Simulation summary

| Compound | Space group | System | Method | Remark | Result | measured |
|---|---|---|---|---|---|---|
| In2TeSe | P63mc, no. 186 | - | vdW-DF2 | without LO-TO splitting | highest zone-center phonon frequency 183 cm-1 | - |
| In2Ge | Fm-3m, no. 225 | - | WC | - | lowest optical phonon at the zone centre (negative if imaginary) 99.84 cm⁻¹ | - |
| TaNbMn | Imma, no. 74 | magnetic ordering: ferromagnetic | DFT (PBEsol) | - | net magnetic moment 0.22 μB/atom | - |
| InCuGeS3 | Ama2, no. 40 | keeping the InCuSnS3 lattice | DFT (PBEsol) | - | calculated band gap 0.93 eV | - |
| MgHfNi4 | F-43m, no. 216 | - | SevenNet-l3i5 (machine-learned potential) | - | lowest optical phonon at the zone centre (negative if imaginary) 106.9 cm⁻¹ | - |
| Cr4Fe2AlGa | Pmmn | -2% biaxial strain in the (010) plane | PET-OMAD-S (machine-learned potential) | - | energy relative to the unstrained cell 13.05 meV/atom; mean in-plane stress, positive in tension -9.703 GPa | - |
| Y2Ni8SiGe | Immm | - | PET-OMat-S (machine-learned potential) | - | formation energy -0.56 eV/atom | - |
| Cr2MoTe6 | C2/m, no. 12 | - | r2SCAN+rVV10 | doubtful | formation energy -0.27 eV/atom | - |
| Mo2Cr3 | I4/mmm, no. 139 | - | DFT (PBEsol) | - | density of states within about 0.2 eV of the Fermi level 0.756 states/eV per atom | - |
| CuCrTe2 | R-3m, no. 166 | P = 2 GPa | HSE06 hybrid DFT | - | largest spin moment on one atom 3.323 μB | - |
| NbO (niobium(II) oxide) | Pm-3m, no. 221 | under uniaxial strain of +0.75% in the [111] direction | PET-OMAD-S (machine-learned potential) | - | volume 12.3 Å³/atom | unstrained NbO (Pm-3m): volume 12.44 Å³/atom (diffraction) |
| PbTiAs2O8 | C2/m | - | HSE06 hybrid DFT | - | lattice constant a 8.366 Å; lattice constant b 5.466 Å; lattice constant c 7.500 Å; density 5.163 g/cm³; mean distance to the nearest neighbour 1.773 Å; β of the conventional cell 92.17 ° | - |
| TaW2SiMo2 | I4/mmm, no. 139 | - | DFT-LDA | - | formation energy -0.03 eV/atom | - |
| LaY2ScP4 | Imma, no. 74 | biaxial ε_∥ = -2.25%, (001) plane | PET-OMAD-S (machine-learned potential) | - | energy relative to the unstrained cell 11.56 meV/atom; mean in-plane stress, positive in tension -3.885 GPa | - |
| CuGeSiP3 | Cm, no. 8 | - | r2SCAN meta-GGA | - | density of states within about 0.4 eV of the Fermi level 0.168 states/eV per atom | - |
| Ta3V3In2 | I4mm | - | AM05 | doubtful: it includes the strain energy of another functional's geometry | formation energy 0.04 eV/atom | - |